Simulation summary

At the r2SCAN0 level, SnPb4SeTe4 (R3m) shows a calculated E_g (direct) of 1.354 eV. According to B3LYP, Hf2TiSiO8 (I-4m2) has a calculated E_g (direct) of 5.726 eV. According to PBE0, wurtzite Si0.5Ge0.5 has a calculated E_g (direct) of 1.809 eV. According to LDA (VWN), MgTe (Fm-3m) has a calculated E_g (direct) of 2.240 eV. Measurements on MgTe (F-43m) find a band gap of 3.5 eV (quoted in the Experimental column of Table 1). According to HSE06 hybrid DFT, ordered In0.5Sc0.5N (R3m) has a calculated E_g (direct) of 1.838 eV. According to B3PW91, InGaN2 (P3m1) has a calculated E_g (direct) of 1.494 eV. When In0.5Ga0.5N (alloy, wurtzite, P63mc) is measured, the band gap is 1.75 eV (film, 295 K, optical absorption). According to WC, Mg5HgSe5Te (P3m1) has a calculated E_g (direct) of 0.584 eV. According to HSE06@PBE, a sheet of AlGa5Se6 (+1.5% biaxial strain in its plane) has a calculated E_g (direct) of 2.458 eV. According to HSE06 hybrid DFT, BZO (P4mm) (constrained to the PbZrO3 lattice) has a calculated E_g (direct) of 4.946 eV. When unstrained BaZrO3 (cubic perovskite, Pm-3m) is measured, the smallest direct gap is 4.86 eV (UV-visible transmittance). At the PBE+D3 level, ordered InTe0.5Se0.25S0.25 (P3m1) (remark: doubtful: the gap is so narrow that the bands may be crossed or inverted) shows a calculated E_g (direct) of 0.181 eV. According to HSE06@PBE, a 2D sheet of ordered Hf0.8Zr0.2S2 has a calculated E_g (direct) of 2.095 eV. According to TPSS, Hf2GeO6 (P-3m1) has a calculated E_g (direct) of 2.448 eV.